How well do first-principles methods describe ZrSi2-type HfSi2?

Volume: calculated: DFT (PBE) 16.39 Å³/atom; MACE-MPA-0 (machine-learned potential) 16.12 Å³/atom; r²SCAN+rVV10+SOC 16.04 Å³/atom; HSE06 hybrid DFT 16.21 Å³/atom; PET-OMAD-S (machine-learned potential) 15.91 Å³/atom; CHGNet 0.3.0 (machine-learned potential) 16.45 Å³/atom; rev-vdW-DF2 16.27 Å³/atom; r²SCAN+D4 16.05 Å³/atom; HSE12 16.15 Å³/atom; AM05 15.76 Å³/atom; DFT (PBEsol) 15.87 Å³/atom; DFT-LDA 15.54 Å³/atom; r2SCAN meta-GGA 16.19 Å³/atom; r²SCAN+rVV10 16.07 Å³/atom | expt.: 16.23 Å³/atom (diffraction)
Band gap: calculated: BLYP 0.00 eV; DFT (PBE) 0.00 eV; DFT (PBEsol) 0.00 eV; HSE06 hybrid DFT 0.00 eV; r2SCAN meta-GGA 0.00 eV; DFT-LDA 0.00 eV; OFR2 0.00 eV; HSE12 0.00 eV; r²SCAN+rVV10 0.00 eV; r²SCAN+rVV10+SOC 0.00 eV; AM05 0.00 eV; vdW-DF 0.00 eV; HSEsol 0.00 eV; SCAN 0.00 eV | expt.: 0 eV (metallic, no gap)
Density: calculated: OFR2 8.07 g/cm³; DFT (PBE) 7.926 g/cm³; r2SCAN meta-GGA 8.02 g/cm³; r²SCAN+D4 8.09 g/cm³; DFT (PBEsol) 8.172 g/cm³; r²SCAN+rVV10 8.08 g/cm³ | expt.: 8030 kg/m³, or 8.03 g/cm³ (C49); 8.04 g/cm³; 7.97 g/cm³ (C49)
Plasma energy: calculated: DFT (PBE) 3.885 eV; r²SCAN, from the optical spectrum 3.96 eV; r²SCAN, from the Fermi surface 3.92 eV; DFT (PBEsol) 3.81 eV; r²SCAN+rVV10, from the Fermi surface 3.9 eV; r²SCAN+rVV10, from the optical spectrum 3.95 eV; PBEsol + spin-orbit coupling 3.7 eV; r2SCAN meta-GGA 3.97 eV | expt.: 1.5 eV (Drude parameters from optical data collated by Nava et al.)
Resistivity at 300 K: calculated: r2SCAN meta-GGA 16.79 μΩ cm; PBEsol + spin-orbit coupling 17 μΩ cm; DFT (PBEsol) 15.98 μΩ cm; the Boltzmann equation for a metal (on r²SCAN's electron-phonon coupling, with PBEsol's spin-orbit correction) 18.2 μΩ cm | expt.: 60 μΩ cm (orthorhombic, 298 K); 50 μΩ cm (295 K); 62 μΩ cm (bulk material, depends strongly on preparation); 45 μΩ cm (single crystal, high-purity bulk)
Thermal expansion at 300 K: calculated: DFT (PBEsol) 8.274 10⁻⁶/K; r2SCAN meta-GGA 8.7 10⁻⁶/K; PET-OMAD-S (machine-learned potential) 8.764 10⁻⁶/K | expt.: 8.6 10⁻⁶/K (298 K)